DFT results

DFT-PBEsol run on Ni5FeSn2 [Amm2, no. 38], at 15 GPa finished: atomic volume = 11.8 Å^3/atom
DFT (LDA) run on Sb4S3Se3 [Pm, no. 6], +1% strain applied along the [010] axis finished: average electron effective mass = 0.38 m₀
MACE-MPA-0 (machine-learned potential) run on Y3GeN3O2 [Fmm2, no. 42] finished: heat of formation = -1.85 eV per atom
DFT-PBE run on rock-salt PbS finished: ρ_calc = 7.331 g/cm3, average distance from each atom to its closest neighbor = 3.004 Å, a-axis lattice constant = 6.007 Å, average of the 6 shortest interatomic distances from the S site = 3.004 Å; vs expt.: density = 7.61 g/cm³ (cubic), a = 5.936 Å (galena)
DFT-PBEsol run on PdRuSi [P-62m, no. 189] finished: a-axis lattice constant = 6.234 Å, c = 3.667 Å, ρ_calc = 9.509 g/cm3, average distance from each atom to its closest neighbor = 2.403 Å, minimum first-shell distance around Ru = 2.346 Å, first-shell Ru bond distance (max.) = 2.441 Å
PET-OMat-S (machine-learned potential) run on Zr3Hf2O10 [I4/mmm, no. 139], at 1.5 GPa finished: atomic volume = 11.0 Å^3/atom
DFT (LDA) run on In3NPAs [P3m1] finished: density of electronic states g(E) within roughly 0.2 eV on either side of the Fermi level = 0.116 states/eV per atom
rev-vdW-DF2 run on WMo3O12 [Pm, no. 6], (001) biaxial strain, ε = +1.5% finished: atomic volume = 12.8 Å^3/atom
optB88-vdW run on Fe4SeTe3 [P4mm, no. 99] finished: density of electronic states g(E) within roughly 0.2 eV on either side of the Fermi level = 0.711 states/eV per atom, near-E_F spin polarization = 16.06 %, largest local magnetic moment (spin contribution) = 2.085 μ_B
PW91 run on CdMn2ZnTe4 [R3m, no. 160], +1.6% uniaxial deformation along [11-20], cell otherwise fixed finished: magnetic moment = 1.25 μB/atom
MEAM (force field) run on wurtzite AlN, (11-20) biaxial strain, ε = +2.4% finished: atomic volume = 10.7 Å^3/atom; vs expt.: unstrained AlN (P63mc): volume = 10.43 Å³/atom (diffraction)
PET-OMat-S (machine-learned potential) run on MnCr2TiO6 [R3, no. 146] finished: shear modulus (VRH average) = 84.02 GPa, isotropic Young's modulus in the Voigt–Reuss–Hill (VRH) scheme = 217.1 GPa, C11 = 304.4 GPa, C12 = 129.6 GPa, C13 = 112.8 GPa, C33 = 256.9 GPa
MACE-MPA-0 (machine-learned potential) run on IrCu5Al6 [Pmmm, no. 47] finished: shear modulus (VRH average) = 35.12 GPa, isotropic Young's modulus in the Voigt–Reuss–Hill (VRH) scheme = 97.08 GPa, Hill-averaged Poisson ratio = 0.382, longitudinal sound velocity v_l (polycrystalline) = 5.128 km s⁻¹, transverse wave speed c_T in a polycrystalline solid = 2.238 km s⁻¹, elastic Debye temperature θ_D = 317.9 K
DFT-PBEsol run on In2AlGaO6 [Cm], +3% biaxial strain in the (100) plane finished: calculated minimum vertical band gap = 1.686 eV
DFT-PBE run on IrNi2Si6 [I4/mmm, no. 139] finished: density of electronic states g(E) within roughly 0.2 eV on either side of the Fermi level = 0.179 states/eV per atom
HSE06@PBE run on KBiO2 [R-3m, no. 166], at 15 GPa finished: calculated band gap = 1.98 eV
DFT-PBE run on RbLiPb2Cl6 [P4/mmm, no. 123], at 3 GPa finished: atomic volume = 32.8 Å^3/atom
DFT (r2SCAN) run on α-Cr finished: atomic volume = 11.2 Å^3/atom; vs expt.: volume = 11.99 Å³/atom (diffraction)
PET-OMat-S (machine-learned potential) run on Ni2GeSi [Pmc2_1, no. 26] finished: atomic volume = 12.9 Å^3/atom
SevenNet-0+D3(BJ) (machine-learned potential) run on LiInBr4 [Cmmm] finished: heat of formation = -1.28 eV per atom
SevenNet-0+D3(BJ) (machine-learned potential) run on GaAlPSb [I2_12_12_1, no. 24] finished: min. optical phonon freq. at Γ (imag. as negative) = 82.43 cm⁻¹
DFT-PBEsol run on ZrS2 [P4_2/nmc, no. 137] finished: atomic volume = 20.0 Å^3/atom
DFT-PBE run on BaSc2HfO6 [R32, no. 155] finished: heat of formation = -3.17 eV per atom
DFT (LDA) run on HgZnSb [P4/nmm, no. 129] (remark: doubtful) finished: density of electronic states g(E) within roughly 0.2 eV on either side of the Fermi level = 0.282 states/eV per atom